First-principles data

A (10-10)-oriented surface of CoAg (No. 166) (3.9 Å film) was studied in DFT (LDA), where its total magnetic moment per atom equals 0.93 Bohr magnetons per atom. Within DFT-PBE, Mn6Fe6Ga2AsP (No. 121) is found to have a total magnetic moment per atom of 1.46 Bohr magnetons per atom. Ta3Co3Ge2Si (No. 189) was studied in DFT-PBEsol, where its total magnetic moment per atom equals 0.12 Bohr magnetons per atom. Cr3Te2Se (No. 187) was studied in DFT-PBE, where its total magnetic moment per atom equals 1.99 Bohr magnetons per atom. Within WC, a sheet of CdMnBr3Cl is found to have a total magnetic moment per atom of 0.83 Bohr magnetons per atom. Within DFT (LDA), MnPdGe (P-62m) is found to have a total magnetic moment per atom of 1.07 Bohr magnetons per atom. Measurements on it find a net moment of 1.17 μB/atom (at 6 K). Within DFT-PBEsol, a (110)-oriented film of FeCo (about 10 Å thick, with Ru for the outermost Co) is found to have a total magnetic moment per atom of 1.96 Bohr magnetons per atom. A (11-20)-oriented surface of CdNiO2 (No. 156) (6.5 Å film) was studied in DFT-PBE, where its total magnetic moment per atom equals 0.50 Bohr magnetons per atom.